{"compound": "monoclinic Sc₃In₂AlN₆", "space_group": "Pm", "system": "V_N⁰ center (site 2 of 6), simulation box of 48 atoms", "method": "HSE06", "calculated widest band gap in the vicinity of the Fermi level [eV]": 1.330, "calculated energy gap between occupied and unoccupied states [eV]": 0.000}
{"compound": "tetragonal TiNbSb", "space_group": "I4mm", "system": "(100)-oriented surface, 8.8 Å slab", "method": "vdW-DF3-opt2", "remark": "doubtful: it includes the strain energy of another functional's geometry", "E_surf [J/m^2]": 1.93}
{"compound": "D022 WNi₃", "method": "r2SCAN", "N(E) within ~0.2 eV of EF [states/eV per atom]": 0.644, "mean magnitude of the group velocity on the Fermi surface [10⁵ m/s]": 3.261}
{"compound": "Mg2ZnCd3Se4Te2", "space_group": "Cm", "method": "LDA", "V/N [Å3/atom]": 27.4}
{"compound": "tetragonal TiWCo₃Al₃", "space_group": "P-4m2", "system": "V_Co⁰ center (next to 4 Al, 4 Co and 4 W), 32-atom supercell, elemental reference states", "method": "MACE-MPA-0 (machine-learned potential)", "formation energy [eV]": 1.95}
{"compound": "rhombohedral Sc₄Pd₂NiZn", "space_group": "R-3m", "system": "(11-20)-oriented surface, 4.6 Å slab", "method": "HSE03", "remark": "doubtful: it includes the strain energy of another functional's geometry", "E_surf [J/m^2]": 1.21}
{"compound": "rhombohedral Hf₂Mn₃Ga", "space_group": "R-3m", "system": "Zr_Hf center, substituted fraction x = 1/8", "method": "HSE06", "substitutional energy [eV]": 0.03}
{"compound": "4H-elemental silver", "method": "r2SCAN+D3(BJ)", "V/N [Å3/atom]": 16.9, "measured": "volume 18.04 Å³/atom (diffraction)"}
{"compound": "trigonal Al₆P₂As₃Sb", "space_group": "P3m1", "system": "P_Sb⁰ center, simulation box of 48 atoms", "method": "MS0", "calculated widest band gap in the vicinity of the Fermi level [eV]": 1.372, "calculated energy gap between occupied and unoccupied states [eV]": 1.372}
{"compound": "orthorhombic calcium orthostannate", "space_group": "Pbam", "system": "Sc_Sn center, substituted fraction x = 1/4", "method": "PET-OMat-S+D3(BJ) (machine-learned potential)", "substitutional energy [eV]": -2.49}
{"compound": "monoclinic MgMnBi₂S₄Br₂", "space_group": "C2/m", "system": "P_S center (4-fold site), substituted fraction x = 1/12", "method": "SCAN0", "remark": "not the ground state", "calculated energy gap between occupied and unoccupied states [eV]": 1.470, "net spin magnetisation per cell [Bohr magnetons]": 14, "maximum atom-resolved spin moment [Bohr magnetons]": 4.551}
{"compound": "orthorhombic ordered MnGa₀.₂₅Al₀.₇₅", "space_group": "Pmmm", "system": "V_Mn⁰ center (next to 8 Al and 4 Mn), simulation box of 32 atoms", "method": "PBEsol+DMFT", "largest local d moment surviving at long times in the paramagnet [Bohr magnetons]": 2.740, "maximum instantaneous local moment of a d shell [Bohr magnetons]": 3.098}
{"compound": "monoclinic Ge₃Sb₂SeTe₅", "space_group": "Cm", "system": "Cuᵢ⁰ center, simulation box of 33 atoms", "method": "r2SCAN", "N(E) within ~0.4 eV of EF [states/eV per atom]": 0.352}
{"compound": "trigonal Ti₂Ru₃Ga", "space_group": "P-3m1", "system": "(10-10)-oriented surface, 7.4 Å slab", "method": "HSE06", "remark": "doubtful: it includes the strain energy of another functional's geometry", "E_surf [J/m^2]": 2.89}
{"compound": "monoclinic ordered PtS₁.₂₅Te₀.₇₅", "space_group": "Pm", "system": "2D sheet, 1L nanosheet", "method": "r2SCAN+D3(BJ)", "remark": "doubtful", "valence band maximum below the vacuum level [eV]": 5.12}
{"compound": "monoclinic ordered W₀.₂₅Mo₀.₇₅P₁.₅As₀.₅", "space_group": "Cm", "system": "Sn_P center (site 2 of 6), substituted fraction x = 1/18", "method": "SOGGA", "remark": "doubtful: it includes the strain energy of another functional's geometry", "substitutional energy [eV]": 2.26}
{"compound": "Pt₂In₃", "system": "(0001) slab, ca. 11 Å thick", "method": "LDA", "N(E) within ~0.2 eV of EF [states/eV per atom]": 0.346}
{"compound": "Sr2CaGa2Ge2", "space_group": "Immm", "system": "neutral Ca-on-Sr antisite, 35-atom cell, from the pure elements", "method": "r2SCAN", "formation energy [eV]": -0.02}
{"compound": "tetragonal NbMoO₄", "space_group": "I-4m2", "system": "V_Mo⁰ center, simulation box of 30 atoms", "method": "HSEsol", "remark": "doubtful: the run may have ended in a false, metastable or unconverged electronic or spin state", "N(E) within ~0.4 eV of EF [states/eV per atom]": 0.274}
{"compound": "trigonal ordered Sn₀.₂₅Si₀.₂₅Ge₀.₅", "space_group": "P3m1", "system": "Bi_Ge center (site 2 of 8), substituted fraction x = 1/24", "method": "LDA", "calculated energy gap between occupied and unoccupied states [eV]": 0.000}
{"compound": "rhombohedral Li₄SrAs₂", "space_group": "R-3m", "method": "PBEsol", "calculated energy gap [eV]": 0.79}
{"compound": "rhombohedral YCuF₆", "space_group": "R-3", "method": "PBEsol", "calculated widest band gap in the vicinity of the Fermi level [eV]": 5.479, "calculated energy gap between occupied and unoccupied states [eV]": 0.980}
{"compound": "rhombohedral CoCu", "space_group": "R-3m", "system": "(11-20)-oriented surface, 3.7 Å slab", "method": "PBEsol", "remark": "doubtful", "spin polarization ratio near the Fermi energy [%]": -57.93}
{"compound": "cubic Li₃Tl", "space_group": "Fm-3m", "system": "V_Li⁰ center (next to 8 Li), supercell of 32 atoms, under lithium-rich conditions", "method": "SevenNet-0 (machine-learned potential)", "formation energy [eV]": 0.57}
{"compound": "BaAu3Si", "space_group": "R3m", "system": "(11-20) surface, 10.1 Å film", "method": "HSE03", "remark": "doubtful: the cells may differ in a second way, such as a distortion that only some of them made, so their differences needn't come from the stated change", "N(E) within ~0.2 eV of EF [states/eV per atom]": 0.504}
{"compound": "Rh4PtAl5", "space_group": "P4/mmm", "system": "(110) surface, 4.2 Å film", "method": "HISS", "N(E) within ~0.2 eV of EF [states/eV per atom]": 0.313}
{"compound": "RuCo2PtAl4", "space_group": "R-3m", "system": "(11-20) surface, 4.1 Å film", "method": "r2SCAN", "remark": "doubtful", "E_surf [J/m^2]": 2.01}
{"compound": "tetragonal LaScRhSi₂", "space_group": "I-4m2", "method": "r2SCAN", "N(E) within ~0.2 eV of EF [states/eV per atom]": 0.487}
{"compound": "tetragonal MgSc₄Ag₅", "space_group": "P4/mmm", "system": "Y_Sc center (site 2 of 2), substituted fraction x = 1/16", "method": "PBEsol", "N(E) within ~0.4 eV of EF [states/eV per atom]": 0.862}
{"compound": "triclinic La₈Ru₃Pt₂", "space_group": "P-1", "system": "Pt_La⁰ center (next to 2 Pt and 2 Ru), simulation box of 26 atoms", "method": "r2SCAN", "remark": "doubtful: the result may have an error that comes from the set-up or the analysis", "mean radial displacement of the defect's first coordination shell (positive outward) [Å]": -0.580}
{"compound": "cubic MoAl₁₂", "space_group": "Im-3", "system": "Ti_Al center, doped with 8.33% titanium", "method": "r2SCAN", "lattice parameter a [Å]": 7.554, "average distance from the dopant site to its 11 nearest neighbors [Å]": 2.815, "volumetric strain based on volume per atom [%]": 0.690}
{"compound": "monoclinic Ti₃B₄", "space_group": "C2/m", "system": "In_Ti center (7-fold site), substituted fraction x = 1/15", "method": "LDA", "N(E) within ~0.4 eV of EF [states/eV per atom]": 0.379}